Calculations on B2 cesium iodide with BEEF-vdW yield a lattice constant a of 4.731 Å. When it is measured, a = 4.57 Å (298 K).